Calculated properties

Within LDA, B11 TiCu (+1.5% (001) biaxial strain) is found to have a DOS near E$_F$ (about ±0.2 eV) of 0.616 states/eV per atom, a mean magnitude of the group velocity on the Fermi surface of 3.808 10⁵ m/s, an elastic strain energy of 3.724 meV per atom and an average in-plane normal stress (+ tensile, − compressive) of 2.979 GPa. Within GGA-PBEsol, a sheet of TaMoS$_4$ (+0.5% in-plane uniaxial strain perpendicular to the shortest lattice vector) is found to have a DOS near E$_F$ (about ±0.2 eV) of 0.444 states/eV per atom, an elastic strain energy of 0.197 meV per atom and a uniaxial stress (tension positive) of 0.572 N/m. BiTaS2Se2 in P3m1 (at 3 GPa) was studied in PBE+D3(BJ), where its DOS near E$_F$ (about ±0.2 eV) equals 0.681 states/eV per atom. beta-LiPb in No. 221 was studied in r²SCAN, where its DOS near E$_F$ (about ±0.2 eV) equals 0.326 states/eV per atom and its mean magnitude of the group velocity on the Fermi surface equals 14.71 10⁵ m/s. Within r²SCAN, PtIr$_3$GeSi$_3$ in No. 6 (uniaxial strain ∥ [010]: +2.4%) is found to have a DOS near E$_F$ (about ±0.2 eV) of 0.299 states/eV per atom. Within GGA-PBE, hexagonal tantalum disilicide is found to have a DOS near E$_F$ (about ±0.2 eV) of 0.364 states/eV per atom. Hf$_5$C$_2$N$_3$ in No. 139 (uniaxial strain ∥ [001]: +2.4%) was studied in LAK, where its DOS near E$_F$ (about ±0.2 eV) equals 0.221 states/eV per atom. HfMoS4 in Pm was studied in GGA-PBE, where its DOS near E$_F$ (about ±0.2 eV) equals 0.531 states/eV per atom. ZrTiSi$_4$ in No. 38 (12 GPa) was studied in GGA-PBE, where its DOS near E$_F$ (about ±0.2 eV) equals 0.212 states/eV per atom. A sheet of niobium diselenide was studied in LDA, where its DOS near E$_F$ (about ±0.2 eV) equals 0.683 states/eV per atom. Within GGA-PBE, infinite-layer SrFeO$_2$ is found to have a DOS near E$_F$ (about ±0.2 eV) of 0.479 states/eV per atom, a mean magnitude of the group velocity on the Fermi surface of 3.180 10⁵ m/s, a near-E$_F$ spin polarization of -70.07 % and a largest local spin magnetic moment μ$_{spin}$ of 2.777 Bohr magnetons. Experimentally, it has an ordered moment of 3.6 μB (for Fe, 10 K, neutron powder diffraction). Within GGA-PBE, FeNiB in No. 69 (uniaxial strain ∥ [001]: +3%) is found to have a DOS near E$_F$ (about ±0.2 eV) of 0.830 states/eV per atom, a near-E$_F$ spin polarization of 0.04 % and a largest local spin magnetic moment μ$_{spin}$ of 1.589 Bohr magnetons. MgAgInSn in No. 216 (with the lattice vectors of MgAgHgSn) was studied in r²SCAN, where its DOS near E$_F$ (about ±0.2 eV) equals 0.332 states/eV per atom and its mean magnitude of the group velocity on the Fermi surface equals 9.218 10⁵ m/s. V$_2$O$_2$Te in No. 109 (15 GPa) was studied in SCAN, where its DOS near E$_F$ (about ±0.2 eV) equals 0.697 states/eV per atom, its near-E$_F$ spin polarization equals 50.74 % and its largest local spin magnetic moment μ$_{spin}$ equals 1.005 Bohr magnetons. Within PBE+D3(BJ), ScIn$_2$P$_2$As in No. 187 is found to have a DOS near E$_F$ (about ±0.2 eV) of 0.123 states/eV per atom. CoPdGe$_2$ in No. 4 was studied in vdW-DF-cx, where its DOS near E$_F$ (about ±0.2 eV) equals 0.507 states/eV per atom. Rh$_4$PbAs in No. 166 was studied in r²SCAN+rVV10, where its DOS near E$_F$ (about ±0.2 eV) equals 0.558 states/eV per atom. Within GGA-PBEsol, HfCoNiSi$_2$ in No. 119 (+1.5% (100) biaxial strain) is found to have a DOS near E$_F$ (about ±0.2 eV) of 0.710 states/eV per atom, a near-E$_F$ spin polarization of 6.47 %, a largest local spin magnetic moment μ$_{spin}$ of 0.256 Bohr magnetons, an elastic strain energy of 5.581 meV per atom and an average in-plane normal stress (+ tensile, − compressive) of 4.445 GPa. tungsten phosphide in No. 187 was studied in LDA+SOC, where its DOS near E$_F$ (about ±0.2 eV) equals 0.383 states/eV per atom and its mean magnitude of the group velocity on the Fermi surface equals 6.684 10⁵ m/s. BiRuO$_3$ in No. 161 (+1.6% biaxial strain parallel to (0001), zero out-of-plane strain) was studied in GGA-PBE, where its DOS near E$_F$ (about ±0.2 eV) equals 0.744 states/eV per atom, its elastic strain energy equals 7.989 meV per atom and its average in-plane normal stress (+ tensile, − compressive) equals 6.612 GPa. Within GGA-PBEsol, WCrO$_6$ in No. 123 is found to have a DOS near E$_F$ (about ±0.2 eV) of 0.501 states/eV per atom. RhPt in R-3m (-1.5% biaxial strain in the (10-10) plane) was studied in GGA-PBEsol, where its DOS near E$_F$ (about ±0.2 eV) equals 1.617 states/eV per atom, its mean magnitude of the group velocity on the Fermi surface equals 4.456 10⁵ m/s, its elastic strain energy equals 9.266 meV per atom and its average in-plane normal stress (+ tensile, − compressive) equals -7.174 GPa. Within LDA, AlBSb$_2$ in No. 12 is found to have a DOS near E$_F$ (about ±0.2 eV) of 0.131 states/eV per atom. cubic SRO in No. 221 was studied in LDA (remark: not the ground state), where its DOS near E$_F$ (about ±0.2 eV) equals 0.799 states/eV per atom, its near-E$_F$ spin polarization equals 12.72 % and its largest local spin magnetic moment μ$_{spin}$ equals 0.748 Bohr magnetons. As measured, SrRuO3 (Pnma) has an ordered moment of 1.4 μB (for Ru, at a low temperature, by neutron diffraction, on a powder). Within LDA (VWN), SbTaAs$_2$I$_2$ in No. 187 is found to have a DOS near E$_F$ (about ±0.2 eV) of 0.761 states/eV per atom. Within GGA-PBEsol, IrAsF in No. 156 (2 GPa) is found to have a DOS near E$_F$ (about ±0.2 eV) of 0.968 states/eV per atom and a mean magnitude of the group velocity on the Fermi surface of 2.237 10⁵ m/s. Within LDA (VWN), rhombohedral lanthanum cobaltite is found to have a DOS near E$_F$ (about ±0.2 eV) of 0.805 states/eV per atom, a near-E$_F$ spin polarization of -70.94 % and a largest local spin magnetic moment μ$_{spin}$ of 1.185 Bohr magnetons. Within GGA-PBE, η2-AlCu (+2.4% (100) biaxial strain) is found to have a DOS near E$_F$ (about ±0.2 eV) of 0.226 states/eV per atom, an elastic strain energy of 10.26 meV per atom and an average in-plane normal stress (+ tensile, − compressive) of 4.810 GPa. Within WC, Ti$_4$CrAlN$_2$ in No. 187 (uniaxial strain ∥ [0001]: -0.5%) is found to have a DOS near E$_F$ (about ±0.2 eV) of 0.641 states/eV per atom, a near-E$_F$ spin polarization of 0.23 % and a largest local spin magnetic moment μ$_{spin}$ of 2.411 Bohr magnetons. Within PBE+D3(BJ), VPtSSe3 in P3m1 is found to have a DOS near E$_F$ (about ±0.2 eV) of 0.461 states/eV per atom, a near-E$_F$ spin polarization of 76.57 % and a largest local spin magnetic moment μ$_{spin}$ of 1.391 Bohr magnetons. TaZrCN in No. 156 was studied in GGA-PBE, where its DOS near E$_F$ (about ±0.2 eV) equals 0.734 states/eV per atom and its mean magnitude of the group velocity on the Fermi surface equals 2.917 10⁵ m/s. Within r²SCAN, WC in P63mc is found to have a DOS near E$_F$ (about ±0.2 eV) of 0.365 states/eV per atom.